1. SbS₂ in C2/m, under biaxial strain of -1.5% in the (001) plane: r2SCAN+D3(BJ) m_e* 0.34 m_e
2. ScPO₄ in P6₂22: MACE-MPA-0 (machine-learned potential) lowest zone-center optical phonon frequency (negative if imaginary) -57.82 cm^-1
3. Hf2TaSnS8 in P3m1: rVV10 E_form -1.23 eV atom⁻¹
4. Cu₂Se₃ in Cmcm: HSE06 N(E) within ~0.2 eV of E_F 0.359 states/eV per atom
5. Hf₂VS₆ in R3̄: rev-vdW-DF2 magnetization M 0.11 μB per atom
6. SnCdSSe in P2/m, under biaxial strain of -1.6% in the (001) plane: r²SCAN 50th-percentile optical transition energy 3.172 eV, elastic strain energy 3.883 meV/atom, mean in-plane stress σ_∥ (positive = tensile) -1.556 GPa
7. RbCrSe₂O₈ in P3̄: HSE06 E_form -1.27 eV atom⁻¹
8. Sr₂UCdO₆ in Fm3̄m: PBE0-1/3 computed minimum direct band gap 5.405 eV
9. MgCo₆As₄ in P6̄m2: PBEsol average volume per atom 12.5 Å3/atom
10. HfCuIn in P6̄2m, under biaxial strain of +0.5% in the (0001) plane: r²SCAN ε_⊥ (normal to the (0001) plane) -0.561 %
11. Hf₂TiW₃C₂ in P3m1, under biaxial strain of +0.75% in the (0001) plane: r²SCAN average volume per atom 15.0 Å3/atom
12. BaCa₃Rh₆Cu₂ in R3m, -1.2% [0001] uniaxial strain: HSE12s computed bandgap energy 0.00 eV
13. β-tungsten oxide (W₁₀O₂₉), +3.6% shear deformation between [001] and [010]: r2SCAN+SOC N(E) within ~0.4 eV of E_F 0.108 states/eV per atom
14. GaAl₃P₄ in P4̄3m: PBEsol computed minimum direct band gap 1.491 eV
15. Ca₄Ir₄Si₃Ge in R3: HSE06 computed bandgap energy 0.00 eV
16. Pd5Ga in Pmmn: PET-OMAD-S (machine-learned potential) (remark: without LO-TO splitting) highest-frequency Γ mode without LO–TO splitting 222 cm^-1
17. NaAgI₆ in P1̄: PBEsol average volume per atom 40.9 Å3/atom
18. GeSiC₂ in R3m, external pressure of 4.5 GPa: LDA computed bandgap energy 0.00 eV
19. SnHg3Se2Te2 in Cmm2: PBEsol average volume per atom 30.5 Å3/atom
20. FeCoIn in P63/mmc: r²SCAN N(E) within ~0.2 eV of E_F 0.784 states/eV per atom, spin polarisation in the vicinity of the Fermi level -60.70 %, largest single-site spin moment (m_max) 2.965 Bohr magnetons
21. C10H14O4Pt in P-1, at 4 GPa: r2SCAN+D3(BJ)-ATM+SOC average volume per atom 7.7 Å3/atom; vs lab value: C10H14O4Pt (P-1) at ambient pressure: volume 9.54 Å³/atom (200 K, diffraction)
22. InAl₂P₂Sb in Cm: r2SCAN+SOC (remark: doubtful) m_e* 0.35 m_e
23. Ca₂Sc₂O₅ in Pbam, external pressure of 6 GPa: HSE06 computed bandgap energy 5.03 eV
24. CoAsS in Pca2₁: GW (G0W0@PBE) computed bandgap energy 1.24 eV; vs lab value: band gap 0.75 eV (cobaltite, 298 K)